## CdZn5Se4TeS (P3, #143)
r2SCAN results
bulk modulus: 62 GPa

## CsRbK4O2Cl2 (P4/m, #83)
r2SCAN results
bulk modulus: 21 GPa

## Rh3Cu4 (I4/mmm, #139)
SevenNet-0 (machine-learned potential) results
bulk modulus: 175 GPa

## BaSrIrGa (R3m, #160)
PBEsol results
bulk modulus: 24 GPa

## NiSi (Pmmn, #59)
SevenNet-0 (machine-learned potential) results
remark: doubtful: it relaxed to a cell whose proportions differ from the given one's by over 8%
bulk modulus: 170 GPa
measured: bulk modulus 162 GPa (powder, 300 K, diamond anvil cell XRD to 44 GPa)

## Ca6HfSe6S2 (I4/mmm, #139)
PBEsol results
bulk modulus: 48 GPa

## B4AlSb2PAs2 (Imm2, #44)
PET-MAD-S 1.6 (machine-learned potential) results
bulk modulus: 106 GPa

## BaCa3O4 (Pm-3m)
PBEsol results
bulk modulus: 99 GPa

## Hf3TiNi4Si4 (P-43m, #215)
PBEsol results
bulk modulus: 168 GPa

## Hg4ZnSe4Te (Imm2, #44)
Stillinger-Weber (force field) results
bulk modulus: 53 GPa

## Pd3AuBi6Sb2 (R-3, #148)
SevenNet-0 (machine-learned potential) results
bulk modulus: 68 GPa

## Sr2RuNiSi2 (P-4m2, #115)
PBEsol results
bulk modulus: 38 GPa

## Hf2GaC (R-3m)
PET-MAD-S 1.6 (machine-learned potential) results
bulk modulus: 137 GPa

## BaSrPdAl (R3m, #160)
PBEsol results
bulk modulus: 20 GPa

## Sc4CS3 (Cmmm, #65)
HSE06 results
bulk modulus: 117 GPa

## NiTi2O5 (Cmcm, #63)
rigid-ion Morse (force field) results
remark: doubtful: it relaxed to a cell whose proportions differ from the given one's by over 8%
bulk modulus: 167 GPa

## rutile-type SiO2
PBEsol results
bulk modulus: 294 GPa
measured: bulk modulus 316 GPa (stishovite, adiabatic)

## Mo4As3P (Pm, #6)
MACE-MPA-0 (machine-learned potential) results
bulk modulus: 204 GPa

## PdAgSn2 (P-3m1, #164)
PBEsol results
bulk modulus: 93 GPa

## AgPdAuSn4 (P2/m, #10)
PET-MAD-S 1.6 (machine-learned potential) results
bulk modulus: 72 GPa

## Ru2Ir3Zn (P4/mmm, #123)
PBEsol results
bulk modulus: 300 GPa

## Fe4CoPdNi2 (I4mm, #107)
PET-OMat-S (machine-learned potential) results
bulk modulus: 162 GPa

## Rb2MgI4 (I4/mmm, #139)
PET-OMAD-S (machine-learned potential) results
bulk modulus: 13 GPa

## Sr2Ca2In2N (I41/amd, #141)
PBEsol results
bulk modulus: 42 GPa